Crystal; Symmetry; System; experiment; Theory; Remark; Net moment [μB per atom]
gadolinium copper oxide; I4/mmm, No. 139; -1.5% uniaxial strain parallel to [001]; -; GGA-PBEsol; -; 2.00
VWSe4; P-6m2; on the lattice of TaWSe4; -; PBE+D3(BJ); -; 0.15
MnCoB2; P21/m; -; Co0.5Mn0.5B (alloy, Pnma): saturation moment per atom 0.4245 μB (VSM); revTPSS; -; 0.50
Mn2SiO4; Fd-3m; -; -; MS2; not the ground state; 1.43
FeCo2Pt3Ni2; P4mm, No. 99; -; -; GGA-PBE; -; 1.06
GdPt3; Pm-3m, No. 221; cell parameters taken from GdIr3; -; GGA-PBEsol; -; 1.76
Mn2Sb2Te5; P-3m1, No. 164; -; -; LDA; -; 1.09
vanadium(IV) selenide; -; nanosheet, +2% in-plane biaxial strain; -; HSE; -; 0.33
Rb4MnFe3F12; Cmmm, No. 65; -; -; PBE+U; -; 0.85
MnCuPd2; Pmmm, No. 47; -; -; GGA-PBEsol; not the ground state; 1.10
HfVSe4; Cmmm; -; -; MS2; -; 0.19
Nb4VN5; I4/m, No. 87; -; -; GGA-PBEsol; -; 0.12
Mn3FeSi4; R3, No. 146; -; -; SCAN; -; 0.88
CrPI; P-6m2; on the lattice of MoPI; -; r2SCAN+rVV10; -; 1.00
DyBi2O4F; P4/mmm, No. 123; -; -; GGA-PBEsol; -; 0.63
CoNiSi; P3m1; on the lattice of PtNiSi; -; revTPSS; -; 0.32
Ba2MnMoO6; Fm-3m, No. 225; (001)-plane biaxial strain: +4.5%; -; PBE+U; -; 0.50
half-Heusler DyNiSb; -; -; -; GGA-PBE; -; 1.65
MoVTe4; P-6m2, No. 187; under biaxial strain of +1.5% in the (0001) plane, other dimensions fixed; -; rev-vdW-DF2; -; 0.15
hcp Ni; P63/mmc; spins alternating (11-20) planes; Ni (fcc, Fm-3m): saturation moment per atom 0.6 μB; vdW-DF-cx; -; 0.00
B2 iron monoaluminide; -; under biaxial strain of +2.4% in the (001) plane, other dimensions fixed; -; GGA-PBE; -; 0.36
H2PbRu2As2O10; C2/m; -; -; revPBE; not the ground state; 0.12
Mn3Ge5As6; I-4, No. 82; -; -; GGA-PBE; -; 0.00
NaGdO2; I4_1/amd, No. 141; (001)-plane biaxial strain: +3%; -; GGA-PBEsol; -; 1.75